We ran hybrid DFT (HSE06) on In2GaP3 (No. 44) and found that its calculated direct band gap is 1.738 eV.
When an atomically thin sheet of CaH4MgO4 is calculated with DFT (r2SCAN), the calculated direct band gap is 4.212 eV.
We ran PBE0 on TaNbO5 (No. 6) and found that its calculated direct band gap is 4.503 eV.
When tetragonal strontium hafnium oxide (+3% biaxial strain in the (001) plane) is calculated with HSE06@PBE, the calculated direct band gap is 5.736 eV. Experiment gives SrHfO3 (Pnma) a band gap of 6.1 eV (film, spectroscopic ellipsometry).
When In2GaAlS6 (Cm) is calculated with DFT (PBEsol), the calculated direct band gap is 1.522 eV.
When Mg6S2Se3Te (No. 156) is calculated with DFT (r2SCAN), the calculated direct band gap is 2.050 eV.
When zinc monoxide (+4.5% shear strain between [11-20] and [0001]) is calculated with PBEsol+D3(BJ), the calculated direct band gap is 0.636 eV. Experimentally, unstrained ZnO (wurtzite, P63mc) has a band gap of 3.2 eV.
When WMoSe4 (No. 59) (-4.5% uniaxial strain along [001], other dimensions held) is calculated with PBE0, the calculated direct band gap is 2.182 eV. Experiment gives unstrained WMoSe4 (alloy, P63/mmc) a smallest direct gap of 1.56 eV (optical absorption at room temperature).
When Pb3ZrHf2O9 (No. 8) is calculated with DFT (PBEsol), the calculated direct band gap is 2.982 eV.
When an atomically thin sheet of tungsten(IV) selenide (+0.5% biaxial strain in its plane) is calculated with HSE03, the calculated direct band gap is 1.767 eV.
We ran HSE06@PBE on Cs4ClBr3 (Cmmm) (-0.5% biaxial strain in the (001) plane) and found that its calculated direct band gap is 5.521 eV.
When Zr4HfO10 (R-3m) (at 12 GPa) is calculated with rev-vdW-DF2, the calculated direct band gap is 4.013 eV.
We ran DFT (PBE) on MgCdSe2 (No. 160) (-1% biaxial strain in the (10-10) plane) and found that its calculated direct band gap is 1.253 eV.
When Zr3TiO8 (No. 121) is calculated with DFT (PBE), the calculated direct band gap is 3.446 eV.
When Y3Sc2GaN6 (No. 156) is calculated with DFT (r2SCAN), the calculated direct band gap is 1.401 eV.
We ran DFT (PBE) on lead dichloride (No. 225) (+1.5% uniaxial strain along [110]) and found that its calculated direct band gap is 3.761 eV. Experimentally, PbCl2 (Pnma) has a band gap of 4.86 eV (probably a direct gap, at an unstated temperature, from optical spectra, on microcrystals embedded in NaCl).
We ran DFT (LDA) on WMo3S8 (Pmm2) (+5.4% shear strain between [100] and [010]) and found that its calculated direct band gap is 1.401 eV.
When otavite (cadmium(II) carbonate) (No. 167) is calculated with rVV10, the calculated direct band gap is 3.435 eV.
We ran DFT (PBE) on W2TeO9 (No. 65) (-2.4% uniaxial strain along [001]) and found that its calculated direct band gap is 1.439 eV.
We ran hybrid DFT (HSE06) on Sc3Al5N8 (No. 6) and found that its calculated direct band gap is 4.704 eV.
We ran GW (G0W0@PBE) on β-InSe (P63/mmc) (+1.6% biaxial strain in the (0001) plane, other dimensions held) and found that its calculated direct band gap is 0.644 eV. In experiments on unstrained InSe (P63/mmc), the band gap is 1.34 eV (12 K, photoluminescence).
We ran RPBE on Al6P2AsSb3 (No. 25) and found that its calculated direct band gap is 0.935 eV.
When AgGaSeTe (Cc) (-2.4% biaxial strain in the (001) plane) is calculated with HSE06@PBE, the calculated direct band gap is 1.197 eV.
When InGaAl2O6 (No. 146) is calculated with revTPSS, the calculated direct band gap is 3.181 eV.